First-principles data

LiInSe (#12) | MACE-MPA-0 (machine-learned potential) | formation energy: -0.5 eV/atom
VNbTi2O8 (#35), uniaxially strained by +3.6% along [010] | GGA-PBE | distance from oxygen to the furthest atom in its first coordination sphere: 2.157 Å | ⟨ε_⊥⟩: -0.332 %
Al2Ga4PAs5 (#8), -1.5% biaxial strain parallel to (100) | r²SCAN | average electron effective mass: 0.17 mₑ
silver orthovanadate (Ag3VO4) (#2), +3% biaxial strain parallel to (001) | mBJ (remark: doubtful) | average electron effective mass: 1.74 mₑ
CrNbO4 (Cmcm) | SCAN (remark: not the ground state; doubtful) | m_h* (harmonic average over directions): 2.426 mₑ
K2NiF4-type MoSr2O4 | r²SCAN | density of states within about 0.2 eV of the Fermi energy: 0.335 states/eV per atom
MnZn6O8 (#225) | WC | calculated energy gap: 1.3 eV
NdMg (#123), +1% biaxial strain parallel to (001) | r²SCAN | volume per atom: 31 Å³ per atom; vs expt.: unstrained NdMg (Pm-3m): volume 29.23 Å³/atom (diffraction)
Ni6PtMn (#123) | LDA | density of states within about 0.2 eV of the Fermi energy: 1.742 states/eV per atom | near-E_F spin polarization: -14.77 % | maximum local spin moment: 2.736 Bohr magnetons
TlGaPAs (P3m1), +1% uniaxial strain along [0001] | MACE-MPA-0 (machine-learned potential) | strain energy E_s: 0.651 meV/atom | uniaxial stress (+ tensile, − compressive): 0.813 GPa
PtNiAl3 (P3m1) | GGA-PBE (remark: without LO-TO splitting) | ω_max(Γ): 369 cm^-1
ordered Hf0.5Zr0.5As2 (#31), +1.5% biaxial strain parallel to (100) | revPBE | volume per atom: 20 Å³ per atom